Calculated properties

Task: estimate the r2SCAN+rVV10 result for NaAuS [Cmcm, No. 63].
Answer: static dielectric constant κ 14.2

Task: estimate the r2SCAN+D4 result for β-antimony(III,V) oxide.
Answer: calculated electronic band gap 2.89 eV
Measurements on SbO2 (Pna21) find a band gap of 3.26 eV (powder, UV-vis absorption at room temperature).

Q: What does the Bethe-Salpeter equation (on r2SCAN's bands) give for hexaiododisilane (SiI3) [R-3, No. 148]?
A: The E_b^BSE (lowest singlet exciton) is 0.897 eV, the energy of the first bright exciton relative to the lowest singlet exciton is 168 meV, the total oscillator strength per unit volume of the lowest-energy bright exciton is 0.54 per nm³, the lowest bright exciton oscillator strength for optimally polarised light is 1.6 per nm³ and the energy of the lowest singlet exciton relative to the lowest triplet is 305.7 meV.

Task: estimate the DFT-r2SCAN result for K2Rh3S6 [P-31m].
Answer: mean atomic volume 21.7 Å3/atom